Simulation summary

- Ag9Cu (P4/m): EAM (force field) V/N 16.6 A^3/atom
- SrAsF (Cmcm): PET-MAD-S 1.6 (machine-learned potential) V/N 20.8 A^3/atom
- Ca3InO (Pm-3m): GGA-PBEsol V/N 22.5 A^3/atom
- Hg4S3Te (Pmn21): PET-OMat-S (machine-learned potential) V/N 29.3 A^3/atom
- BaNaSeF (P4/nmm): HSE V/N 24.3 A^3/atom
- CsRbAg2Br6 (I-4m2): BEEF-vdW V/N 35.2 A^3/atom
- HfZrVTe2Se4 (P1): rVV10 V/N 26.2 A^3/atom
- Ge2STe (Pmc2_1): r2SCAN+rVV10 V/N 24.9 A^3/atom
- CdZn3Te4 (Cm): CHGNet 0.3.0+D3(BJ) (machine-learned potential) V/N 29.8 A^3/atom
- WPt8 (I4/mmm): r²SCAN V/N 15.3 A^3/atom
- MgLi2SiSe4 (I-42m): r²SCAN V/N 23.5 A^3/atom
- K2MnI2Cl4 (I4/mmm): HSE V/N 31.9 A^3/atom
- Ga4Al2As3P3 (C2): PET-OMAD-S (machine-learned potential) V/N 21.4 A^3/atom
- PtSe2 (R-3m): rVV10 V/N 22.6 A^3/atom [measured: PtSe2 (P-3m1): volume = 20.18 Å³/atom (diffraction)]
- Ga6P5Sb (Cm): r²SCAN V/N 21.6 A^3/atom
- BaAgAuSnSe4 (C2): HSE V/N 29.6 A^3/atom
- MgZn3S4 (Cm): HSE V/N 20.7 A^3/atom
- ZnCd3Te4 (P1): bond-order (force field) V/N 40.2 A^3/atom
- RuNi2Cu3 (Pm): PET-OMat-S (machine-learned potential) V/N 11.9 A^3/atom
- MgV4GaC2 (P-6m2): GGA-PBEsol V/N 12.3 A^3/atom
- Bi4STe2Se3 (Cm): rev-vdW-DF2 V/N 30.4 A^3/atom
- Mg4ZrAg5 (P4/mmm): GGA-PBEsol V/N 18.0 A^3/atom
- Pt2In3 (P-3m1): r²SCAN V/N 20.2 A^3/atom
- Pt4NiAl4Co (Amm2): r2SCAN+rVV10 V/N 13.6 A^3/atom